formula  space group  system  method  remark  result  observed
AgAl<sub>4</sub>  P-6m2, #187  -  HSEsol  -  density of states within about 0.2 eV of the Fermi energy 0.310 states/eV per atom  -
Mg2SbH  P4/nmm  -  PET-MAD-S 1.6 (machine-learned potential)  without LO-TO splitting  highest optical phonon frequency at Γ 1174 cm^-1  -
ZrSn<sub>2</sub>S<sub>3</sub>Se<sub>3</sub>  P3m1, #156  -1% biaxial strain in the (0001) plane  PET-OMat-S+D3(BJ) (machine-learned potential)  without LO-TO splitting  highest optical phonon frequency at Γ 331 cm^-1  -
ZrAu  P4/nmm, #129  -  RPA@r2SCAN  -  ΔE<sub>f</sub> -0.6 eV/atom  -
Zn<sub>2</sub>SnO<sub>4</sub>  I4<sub>1</sub>/amd, #141  at 9 GPa  PBEsol+D3(BJ)  doubtful  direction-averaged optical dielectric constant 5.362; static refractive index n(0) averaged over directions 2.316  Zn2SnO4 (Fd-3m): electronic permittivity = 4.13 (film, optical reflectance); Zn2SnO4 (Fd-3m) at ambient pressure: refractive index = 2
ScZnAlO<sub>4</sub>  R3m, #160  -  MACE-MPA-0 (machine-learned potential)  without LO-TO splitting  highest optical phonon frequency at Γ 665 cm^-1  -
Zn<sub>4</sub>SnSe<sub>5</sub>  I4/mmm, #139  on the lattice of Cd4SnSe5  r2SCAN  without LO-TO splitting  highest optical phonon frequency at Γ 182 cm^-1  -
Li<sub>2</sub>InAlS<sub>2</sub>Se<sub>2</sub>  P1, #1  -  r2SCAN  doubtful  hole effective mass (harmonic mean over directions) 0.733 m_0  -
CuIn<sub>2</sub>AsS<sub>2</sub>  I-4m2, #119  -  vdW-DF2  without LO-TO splitting  highest optical phonon frequency at Γ 262 cm^-1  -
Co<sub>2</sub>PtNiAlSi  I2<sub>1</sub>2<sub>1</sub>2<sub>1</sub>, #24  -  LDA  -  mean atomic volume 13 Å³ per atom  -
In<sub>3</sub>BN<sub>2</sub>P<sub>2</sub>  P-4m2, #115  +1.5% biaxial strain in the (001) plane  HSE06  -  density of states within about 0.2 eV of the Fermi energy 0.047 states/eV per atom; strain energy 3.829 meV per atom; average in-plane stress (tensile positive) 2.434 GPa  -
defect chalcopyrite CdAl<sub>2</sub>S<sub>4</sub>  -  -  PBEsol  -  mean atomic volume 22 Å³ per atom  volume = 22.82 Å³/atom (diffraction)